First-principles data

Crystal & Symmetry & Case & Functional & Remark & Result & experiment \\
\hline
Zr2TiV6Mn3 & Immm & +1% uniaxial strain along [001], other dimensions held & hybrid DFT (HSE06) & - & calculated band gap 0.00 eV & - \\
ordered Mg$_{0.8}$Hg$_{0.2}$S$_{0.4}$Te$_{0.6}$ & Cm & - & DFT (r2SCAN) & - & calculated band gap 1.66 eV & - \\
Pt$_{2}$Ni$_{3}$B$_{2}$ & C2/m & - & MACE-MPA-0 (machine-learned potential) & - & cell volume per atom 10.7 A^3/atom & - \\
Rh$_{3}$Co$_{13}$ & Cmm2 & - & DFT-PBEsol & - & DOS within ~0.4 eV of E$_{F}$ 1.149 states/eV per atom; DOS spin polarization near E$_{F}$ -23.78 %; maximum local spin moment 1.670 μB & - \\
CrGaAl$_{2}$ & I4/mmm & - & DFT (r2SCAN) & - & calculated band gap 0.00 eV & - \\
Cr$_{3}$B$_{4}$ & Immm & -0.8% uniaxial strain along [001] & DFT (r2SCAN) & - & cell volume per atom 7.8 A^3/atom & unstrained Cr3B4 (Immm): volume 8.20 Å³/atom (diffraction) \\
PNO & Cc & - & DFT-PBEsol & - & cell volume per atom 12.7 A^3/atom & - \\
AuAlBrI3 & P1 & - & optB88-vdW & - & average electron effective mass 0.35 m_e & - \\
pyrite-type platinum dibismuthide & Pa$\bar{3}$ & - & DFT-PBEsol & - & DOS within ~0.4 eV of E$_{F}$ 0.380 states/eV per atom & - \\
C$_{32}$H$_{34}$N$_{2}$O$_{2}$S$_{2}$ & P$\bar{1}$ & - & rVV10 & doubtful: the cell isn't fully relaxed & cell volume per atom 8.9 A^3/atom & volume 9.44 Å³/atom (173 K, diffraction) \\
Y$_{3}$Sb$_{2}$Te & P$\bar{3}$m1 & - & DFT-PBEsol & - & second-order elastic constant C$_{33}$ 95.36 GPa; second-order elastic constant C$_{44}$ 57.15 GPa; Poisson's ratio (Hill) 0.256; longitudinal sound velocity v$_{l}$ (polycrystalline) 4.336 km s⁻¹; polycrystalline shear wave velocity 2.484 km s⁻¹; Debye temperature derived from elastic moduli 268.9 K & - \\
AuAgPd$_{2}$In$_{2}$ & P3m1 & +1% biaxial strain in the (0001) plane & TM & - & DOS within ~0.2 eV of E$_{F}$ 0.386 states/eV per atom & - \\